[DFT-r2SCAN] Ruddlesden-Popper Ba2ZrO4 in I4/mmm, interstitial C (remark: with one O atom pushed out of its site): binding energy Eb of one inserted C atom = -4.13 eV, relaxation volume of one C interstitial = 13.6 Å3
[BEEF-vdW, on RPBE's structures] Nb2C(01-11) in No. 164: E_ads(H) from BEEF-vdW = -1.33 eV, E_ads of OH (BEEF-vdW) = -2.28 eV, hydrogen adsorption energy minus OH adsorption energy calculated with the BEEF-vdW functional = 0.96 eV
[r2SCAN+rVV10, from the elastic constants] KInTe2 in No. 140: compressional wave speed in the polycrystal = 2.84 km s⁻¹, shear-wave speed in the polycrystal = 1.67 km s⁻¹, Debye characteristic temperature from elastic data = 169 K
[DFT-r2SCAN] Ru4Ir5 in No. 139: ρ = 18.14 g/cm3, decomposition energy (negative if stable) = 27 meV/atom, cohesive energy Ec = 6.78 eV/atom, N(EF) = 0.87 per eV per atom
[DFT-r2SCAN] Pr3NbO7 in Cmcm: B0 = 136 GPa
[RPBE] TiMoAs2 in Pmc21, (011) surface: E_ads of CO (RPBE) = -1.823 eV
[r2SCAN+rVV10] PtTe2 in No. 164: exfoliation energy per unit area = 26.5 meV/Å²
[DFT-HSE06] C3O6N8 in No. 18: computed smallest valence-to-conduction band separation at the same k-point = 3.95 eV
[DFT-r2SCAN] CaB2C2(100) in No. 140 (remark: about 2.6 eV more on a face of like energy): ionization energy (IE) calculated with a semilocal XC functional = 3.40 eV, CBM depth below vacuum (semi-local functional) = 2.72 eV
[G₀W₀@r2SCAN, before the exciton] SrCd2Cl6 in P-31m: computed Eg (G0W0, no excitonic correction) = 6.52 eV
[DFT-r2SCAN] ScFeGe in No. 189: surface energy of the most stable facet and termination = 1.52 J/m2, work function ϕ of the energetically favoured termination of the easiest-to-form crystal face = 3.37 eV
[DFT-r2SCAN] SrMo5O8 in P21/c, (011) surface (remark: on (011), nearest to O): activation barrier Ea for H2(ads) dissociation calculated with the r2SCAN functional = 0.17 eV, activation barrier Ea for dissociative adsorption of H2(g) calculated with the r2SCAN functional = 0.009 eV, energy of the H2 dissociation transition state with the r2SCAN functional = 0.01 eV
[DFT-HSE06] β-ZrNCl: computed smallest valence-to-conduction band separation at the same k-point = 3.17 eV; vs experimental value: smallest direct gap = 3.4 eV (at an unstated temperature, by optical absorption)
[r2SCAN+rVV10] Cd2ZnSe3 in No. 9: m*e along the lightest axis = 0.11 mₑ, m*e along the heaviest axis = 0.11 mₑ, splitting between the lowest and next conduction bands at the conduction band minimum = 1.61 eV, minimum energy separation to the next conduction band for states near the CBM = 1.52 eV, splitting between the spin-up and spin-down conduction band minima = 0.00 eV, smallest principal effective mass of holes = 0.68 mₑ
[the study of a defect (r2SCAN, against HSE06's band edges)] Bi2O2S in Pnnm, Cl on S's site: defect formation energy at mid-gap under the most favorable growth conditions = -0.68 eV
[DFT-r2SCAN] Nb2W3Mo4(11-22) in No. 164: workfunction = 3.89 eV